{"compound": "Hf4S7Se", "space_group": "No. 156", "method": "PBE+D3(BJ)", "remark": "doubtful", "total (electronic + ionic) dielectric constant": 31.6}
{"compound": "Cu2CdZrSe4", "space_group": "No. 121", "method": "PBE", "remark": "doubtful: it includes the strain energy of another functional's geometry", "formation energy [eV/atom]": -0.62}
{"compound": "Te2Ta2O9", "space_group": "No. 43", "system": "same cell size and shape as Te2V2O9", "method": "PBEsol", "harmonic average of the effective mass of holes over crystal directions [m0]": 1.395}
{"compound": "TaPt3S6Se2", "space_group": "P2/m", "method": "PBE", "remark": "doubtful", "density of states within about 0.4 eV of the Fermi energy [states/eV per atom]": 0.334}
{"compound": "TaWSi4", "space_group": "Cmmm", "method": "PBEsol", "lowest zone-centre optic mode frequency (negative when imaginary) [cm^-1]": 140.9}
{"compound": "In6AlGaS8", "space_group": "No. 38", "method": "r²SCAN", "harmonic average of the effective mass of holes over crystal directions [m0]": 0.572}
{"compound": "corundum (Al2O3)", "system": "(0001) biaxial strain, ε = -2.4%", "method": "SevenNet-0 (machine-learned potential)", "total energy per atom referenced to zero strain [meV per atom]": 17.59, "average in-plane stress (σxx + σyy)/2 (tensile > 0) [GPa]": -13.86}
{"compound": "Ta3S2", "space_group": "No. 39", "method": "RPBE", "remark": "doubtful: it includes the strain energy of another functional's geometry", "formation energy [eV/atom]": -0.75}
{"compound": "SiGe", "space_group": "No. 164", "system": "(11-20) biaxial strain, ε = +2.4%", "experiment": "Si0.5Ge0.5 (alloy, amorphous): optical gap = 1.43 eV (film, hydrogenated a-Si,Ge:H, about 50 at.% Ge, magnetron sputtered, Tauc plot)", "method": "GFN1-xTB (tight binding)", "theoretical band gap Eg [eV]": 0.00}
{"compound": "klockmannite CuSe", "space_group": "No. 194", "system": "uniaxial [0001] strain of +2.4%, laterally clamped", "method": "PBEsol", "density of states within about 0.4 eV of the Fermi energy [states/eV per atom]": 0.328, "total energy per atom referenced to zero strain [meV per atom]": 4.491, "σ (uniaxial, tension positive) [GPa]": 3.083}
{"compound": "wurtzite GaN", "space_group": "P63mc", "system": "+0.8% biaxial strain in the (10-10) plane", "method": "PBE", "lowest zone-centre optic mode frequency (negative when imaginary) [cm^-1]": 136.8}
{"compound": "InAl2N3", "space_group": "Cm", "method": "PET-MAD-S 1.6 (machine-learned potential)", "formation energy [eV/atom]": -1.07}
{"compound": "Sc5AlN6", "space_group": "C2/m", "system": "+0.75% uniaxial strain along [100]", "method": "r²SCAN", "theoretical band gap Eg [eV]": 0.55}
{"compound": "MgZnAl4O8", "space_group": "No. 216", "method": "r²SCAN", "remark": "doubtful: it includes the strain energy of another functional's geometry", "formation energy [eV/atom]": -3.04}
{"compound": "Al2PAs", "space_group": "No. 31", "method": "PBEsol", "total (electronic + ionic) dielectric constant": 11.1}
{"compound": "MoSTe", "system": "ultrathin sheet", "method": "r²SCAN+D3(BJ)-ATM", "remark": "doubtful", "electron affinity (EA) [eV]": 5.28}
{"compound": "BeZnO2", "space_group": "P3m1", "system": "-1.5% uniaxial strain along [1-100], other dimensions held", "method": "PET-OMAD-S+D3(BJ) (machine-learned potential)", "total energy per atom referenced to zero strain [meV per atom]": 1.540, "σ (uniaxial, tension positive) [GPa]": -3.687}
{"compound": "CaPbS2", "space_group": "No. 166", "method": "PBE", "formation energy [eV/atom]": -1.34}
{"compound": "SbP4TaO10", "space_group": "No. 7", "method": "MACE-MPA-0 (machine-learned potential)", "polycrystalline shear modulus in the Voigt-Reuss-Hill approximation [GPa]": 20.64, "Young's modulus E in the Hill approximation [GPa]": 53.62}
{"compound": "AlCl3", "space_group": "C2/m", "method": "PBEsol+D3", "theoretical band gap Eg [eV]": 4.95}
{"compound": "K3TeF", "space_group": "No. 221", "system": "(001) biaxial strain, ε = +1.2%", "method": "PBEsol", "CBM effective mass [m0]": 0.27}
{"compound": "2H-WSe2", "method": "GFN1-xTB (tight binding)", "lowest zone-centre optic mode frequency (negative when imaginary) [cm^-1]": 23.76}
{"compound": "LiMn4O8", "space_group": "No. 166", "system": "-1% strain applied along the [0001] axis", "experiment": "unstrained LiMn4O8 (P213): volume = 10.42 Å³/atom (293 K, diffraction)", "method": "PBEsol", "mean atomic volume [Å3/atom]": 10.5}
{"compound": "Hf3Nb3Al2C4", "space_group": "No. 156", "system": "under 4 GPa pressure", "method": "r²SCAN", "length of lattice vector a [angstrom]": 3.195, "length of lattice vector c [angstrom]": 19.00, "mass density [g/cm3]": 9.062, "mean distance to the closest neighbouring atom [angstrom]": 2.318, "shortest bond length from Al to its first coordination sphere [angstrom]": 2.837, "distance from Al to its farthest first-shell neighbor [angstrom]": 3.195}
{"compound": "perovskite-type RbNbO3", "space_group": "No. 38", "experiment": "volume = 13.63 Å³/atom (300 K, diffraction)", "method": "PW91", "mean atomic volume [Å3/atom]": 14.4}
{"compound": "Mg2AsBr", "space_group": "R3m", "system": "at 8 GPa", "method": "PET-OMat-S (machine-learned potential)", "remark": "without LO-TO splitting", "highest Γ-point phonon frequency [cm^-1]": 370}
{"compound": "TeO2", "space_group": "No. 136", "method": "SevenNet-l3i5 (machine-learned potential)", "energy relative to the P41212 phase [meV per atom]": 215.1}
{"compound": "TiTaSi2", "space_group": "Pmm2", "method": "PET-MAD-S 1.6 (machine-learned potential)", "mean atomic volume [Å3/atom]": 15.2}
{"compound": "rutile-type MnF2", "experiment": "ordered moment = 5 μB (rutile, for Mn)", "method": "LDA+U", "remark": "not the ground state", "largest local magnetic moment (spin contribution) [μB]": 4.681}
{"compound": "rock-salt HfN", "space_group": "Fm-3m", "method": "RPBE", "remark": "without LO-TO splitting", "highest Γ-point phonon frequency [cm^-1]": 472}
{"compound": "TlNa2", "space_group": "No. 191", "method": "PBEsol", "polycrystalline shear modulus in the Voigt-Reuss-Hill approximation [GPa]": 7.08, "Young's modulus E in the Hill approximation [GPa]": 18.54, "single-crystal elastic constant C11 [GPa]": 28.89, "single-crystal elastic constant C12 [GPa]": 11.91, "single-crystal elastic constant C13 [GPa]": 3.62, "single-crystal elastic constant C33 [GPa]": 52.19}
{"compound": "SrHfO3", "space_group": "No. 74", "experiment": "SrHfO3 (Pnma): formation enthalpy = -426.26 kcal/mol (298 K)", "method": "PW91", "remark": "doubtful: it includes the strain energy of another functional's geometry", "formation energy [eV/atom]": -3.50}